Calculated properties

| Compound | Space group | System | experiment | Functional | Result |
|---|---|---|---|---|---|
| ZnSiN2 (zinc silicon nitride) | #160 | - | - | PET-OMat-S (machine-learned potential) | lowest optical phonon at the zone centre (negative if imaginary) 175.5 cm⁻¹; mean lattice thermal conductivity at 300 K 40.48 W/(m K); lattice thermal conductivity across the c axis at 300 K 44.44 W/(m K); lattice thermal conductivity along the c axis at 300 K 32.54 W/(m K); mean lattice thermal conductivity at 300 K with a single isotope of each element 45.19 W/(m K) |
| ramsdellite-type titanium(IV) oxide | - | - | TiO2 (P42/mnm): electronic permittivity = 6.34 (average over crystal directions); TiO2 (anatase, I41/amd): refractive index = 2.55 (visible) | r2SCAN meta-GGA | lowest optical phonon at the zone centre (negative if imaginary) 57.84 cm⁻¹; mean electronic relative permittivity 5.729; long-wavelength refractive index (mean over directions) 2.393 |
| MgPb2S2Se | Immm | - | - | DFT (PBEsol) | lowest optical phonon at the zone centre (negative if imaginary) 55.31 cm⁻¹ |
| Zr8Pt2AgAu | #139 | -2.4% biaxial strain in the (100) plane, other dimensions held | - | r2SCAN meta-GGA | lowest optical phonon at the zone centre (negative if imaginary) 46.72 cm⁻¹ |
| ZnGa2GeN4 | #6 | on the lattice of ZnAl2GeN4 | - | r2SCAN meta-GGA | lowest optical phonon at the zone centre (negative if imaginary) 124.9 cm⁻¹; mean electronic relative permittivity 5.451; long-wavelength refractive index (mean over directions) 2.335 |
| Cr3Si (trichromium silicide) | #223 | -3% biaxial strain in the (111) plane, other dimensions held | - | r2SCAN meta-GGA | lowest optical phonon at the zone centre (negative if imaginary) 236.3 cm⁻¹ |
| Ti6N | #162 | +1.5% biaxial strain in the (0001) plane, other dimensions held | - | DFT (PBEsol) | lowest optical phonon at the zone centre (negative if imaginary) 157.2 cm⁻¹ |
| TaSi7C2Ge6 | Imm2 | - | - | r2SCAN meta-GGA | lowest optical phonon at the zone centre (negative if imaginary) -30.95 cm⁻¹ |
| Pb3GeSn2 | #156 | - | - | DFT-LDA | lowest optical phonon at the zone centre (negative if imaginary) 24.75 cm⁻¹ |
| KNa2P | Pmmn | - | - | HSE06 hybrid DFT | lowest optical phonon at the zone centre (negative if imaginary) 51.64 cm⁻¹ |
| Au3VSe4 | P-43m | -0.75% biaxial strain in the (110) plane | - | PET-MAD-S 1.6 (machine-learned potential) | lowest optical phonon at the zone centre (negative if imaginary) 20.63 cm⁻¹ |
| AgCuGa2Se4 | #121 | - | - | r2SCAN meta-GGA | lowest optical phonon at the zone centre (negative if imaginary) 46.66 cm⁻¹ |